Computed values

* Ba2RuO3I in P4/nmm: r²SCAN+rVV10 volume 20.4 Å³ per atom
* Fe₃CuSr₄O₁₂ in Im3̄m, No. 229: DFT (r2SCAN) formation energy -2.12 eV per atom
* Ta₅HfC₃O in R3̄m, No. 166: r²SCAN+rVV10 formation energy -1.14 eV per atom
* Au₃Ba₂Ra₄As₃ in P3̄m1, No. 164: r²SCAN+rVV10 shear modulus 23 GPa, Young's modulus 58 GPa
* ZnPt₂Gd in Fm3̄m, No. 225: DFT (PBE) formation energy -0.78 eV per atom
* vacancy-ordered double perovskite PdCs₂I₆: DFT (PBE) net magnetic moment 0.00 μB per atom
* BOBr in I4/m: DFT (r2SCAN) density 2.72 g/cm³, cohesive energy 5.07 eV/atom
* ZrLaF₇ in P2₁, No. 4: hybrid DFT (HSE06) calculated band gap 8.59 eV
* Li2S in P-62m: r²SCAN+rVV10 formation energy -1.44 eV per atom [measured: Li2S (Fm-3m): formation enthalpy -441.4 kJ/mol (298 K)]
* Fe₂Mn₂O₅F₃ in Amm2, No. 38: r²SCAN+U formation energy -2.06 eV per atom
* VCl₂ in Pmmn, No. 59: r²SCAN+U net magnetic moment 0.00 μB per atom
* IrSeBr in P6₃mc, No. 186: r²SCAN+D4 density 8.45 g/cm³, energy above competing phases 44 meV/atom
* CdMgK₂F₆ in P4/mmm, No. 123: DFT (r2SCAN) net magnetic moment 0.00 μB per atom
* Cs₃BP₂ in R3̄m, No. 166: r²SCAN+rVV10 volume 34.3 Å³ per atom [measured: Cs3BP2 (C2/c): volume 36.78 Å³/atom (diffraction)]
* Fe₂OF₄ in I4̄2m, No. 121: r²SCAN+U formation energy -2.30 eV per atom
* Ti₃RbO₅N in Immm, No. 71: r²SCAN+rVV10 shear modulus 38 GPa, Young's modulus 98 GPa
* ScMg₃LiO₅ in R3m, No. 160: hybrid DFT (HSE06) calculated least direct gap 4.70 eV
* MnSrLi₃N₃ in R3̄, No. 148: DFT (PBE) density 3.63 g/cm³, energy above competing phases -15 meV/atom, cohesive energy 3.91 eV/atom
* CoNiKF₆ in P4₂/mmc, No. 131, transition: Néel: r²SCAN+U fit to orders Curie-Weiss temperature by the fit to orders -564 K, magnon bandwidth by the fit to orders 111 meV, magnon speed by the fit to orders 30.7 km/s
* NaBF₄ in C222₁, No. 20: DFT (PBE) volume 21.8 Å³ per atom [measured: NaBF4 (Cmcm): volume 12.11 Å³/atom (diffraction)]
* VCa₃NaN₄ in P1̄, No. 2: DFT (PBE) net magnetic moment 0.00 μB per atom
* BeLiGe in P6̄m2, No. 187: DFT (r2SCAN) formation energy -0.13 eV per atom
* BiKCl₂F₆ in C2/m, No. 12, no spin: DFT (r2SCAN) calculated band gap 1.76 eV
* Na3Lu5Au2O10 in R-3m, gap: HSE06, wavelength: 589, thickness: 500: r²SCAN with independent particles and HSE06's gap, at 589 nm refractive index at 589 nm, if that lies below the direct gap 2.17, birefringence at 589 nm, if that lies below the direct gap 0.189
* AlCoCs₂O₄ in C2, No. 5: r²SCAN+U density 4.96 g/cm³, energy above competing phases 26 meV/atom
* MgY₃Li₂ in R3̄m, No. 166, no spin: DFT (r2SCAN) calculated band gap 0.00 eV
* Sc₂MgO₄ in Fd3̄m, No. 227: hybrid DFT (HSE06) calculated band gap 5.73 eV
* PdLiF₃ in R3c, No. 161: DFT (r2SCAN) formation energy -2.08 eV per atom
* Fe₅O₆ in C2/m, No. 12: hybrid DFT (HSE06) band gap by HSE06 1.62 eV
* Mn₅Li₆O₁₂ in P3̄1m, No. 162, pH: 1: a Pourbaix diagram (r²SCAN+U, with tabulated energies of ions and oxides) driving force to decompose in water at pH 1 and 1.23 V 0.40 eV per atom, share of its atoms other than O and H that dissolve or leave as gas at pH 1 and 1.23 V 100 %, volume of the solids with oxygen that it turns into at pH 1 and 1.23 V, over its own 0.0
* double perovskite CrSr₂SbO₆ in I4/m, No. 87: r²SCAN+U calculated least direct gap 2.23 eV
* MoSr₂O₅ in Cmcm, No. 63, no spin: DFT (PBE) volume 16.9 Å³ per atom